Benchmark for Ti2Ni (Fd-3m)

### Lattice constant a
| source | value | notes |
|---|---|---|
| expt. | 11.29 Å | E9_3 |
| expt. | 11.319 Å | diffraction |
| expt. | 11.333 Å | f.c.c., Fe3W3C type |
| r2SCAN | 11.24 Å | calculated |
| PBEsol | 11.14 Å | calculated |

### Formation energy
| source | value | notes |
|---|---|---|
| expt. | -20 kcal/mol, or -0.289 eV/atom | formation enthalpy, 298 K |
| expt. | -80.4 kJ/mol, or -0.27776 eV/atom | formation enthalpy, 298 K |
| SOGGA11 | -0.282 eV/atom | calculated |
| PBEsol | -0.295 eV/atom | calculated |
| r2SCAN+rVV10 | -0.289 eV/atom | calculated |
| PET-OMat-S (machine-learned potential) | -0.285 eV/atom | calculated |
| SevenNet-0 (machine-learned potential) | -0.329 eV/atom | calculated |
| MACE-MPA-0 (machine-learned potential) | -0.285 eV/atom | calculated |
| LDA | -0.287 eV/atom | calculated |
| SevenNet-l3i5 (machine-learned potential) | -0.322 eV/atom | calculated |
| HSE06 | -0.288 eV/atom | calculated |
| r2SCAN | -0.28 eV/atom | calculated |
| optPBE-vdW | -0.284 eV/atom | calculated |

### Volume
| source | value | notes |
|---|---|---|
| expt. | 14.94 Å³/atom | diffraction |
| expt. | 15.11 Å³/atom | diffraction |
| PET-MAD-S 1.6 (machine-learned potential) | 14.81 Å³/atom | calculated |
| MEAM (force field) | 14.65 Å³/atom | calculated |
| PBEsol | 14.41 Å³/atom | calculated |
| r2SCAN | 14.79 Å³/atom | calculated |
| LDA | 13.93 Å³/atom | calculated |